DFT results

optB88-vdW predicts that HfTaNbC3 (P-3m1) (P-3m1 order with 0% unlike pairs) (remark: doubtful: it includes the strain energy of another functional's geometry) has a formation energy of -0.81 eV/atom.

PBE predicts that Dy2Co17B3 (R-3m, No. 166) has a formation energy of -0.08 eV/atom.

PBEsol gives Zn2HfSiO6 (R3, No. 146) a formation energy of -2.42 eV/atom.

PBE gives HgSbSe2 (R-3m, No. 166) a formation energy of -0.13 eV/atom.

PBEsol predicts that HfTiSiGeO8 (I-4m2, No. 119) has a formation energy of -2.76 eV/atom.

When YAlO3 (perovskite, Pnma) is measured, the formation enthalpy is -1813.4 kJ/mol, or -3.7589 eV/atom (298 K). revPBE predicts that YAlO3 (R-3c, No. 167) (remark: doubtful: it includes the strain energy of another functional's geometry) has a formation energy of -3.27 eV/atom.

PBEsol predicts that VFeSi (F-43m, No. 216) has a formation energy of -0.35 eV/atom.

In experiments on Al2SiO5 (phase not stated), the formation enthalpy is -2590.3 kJ/mol (298 K). PBE gives Al2SiO5 (Cmcm, No. 63) a formation energy of -2.81 eV/atom.

PBE predicts that Sm2Co3Al9 (Cmcm, No. 63) has a formation energy of -0.54 eV/atom.

PBE predicts that HfSnSe4 (I41/a) has a formation energy of -0.66 eV/atom.

MACE-MPA-0 (machine-learned potential) predicts that NbMoB4 (Pmmm, No. 47) has a formation energy of -0.50 eV/atom.

MACE-MPA-0 (machine-learned potential) predicts that D022 MoAl3 has a formation energy of -0.32 eV/atom.

When LuS (Fm-3m) is measured, the formation enthalpy is -416.6 kJ/mol (powder, 298 K, Knudsen effusion mass spectrometry with Gibbs-Duhem integration). PBE gives B1 LuS a formation energy of -1.87 eV/atom.

MACE-MPA-0 (machine-learned potential) predicts that ScAl3O6 (Pm, No. 6) has a formation energy of -3.07 eV/atom.

PBE predicts that ScLuIn2O6 (P-3m1, No. 164) has a formation energy of -2.50 eV/atom.

Experiment gives CdCl2 (R-3m) a formation enthalpy of -391 kJ/mol, or -1.351 eV/atom (298 K). PBEsol gives CdCl2 (Pnnm, No. 58) a formation energy of -1.09 eV/atom.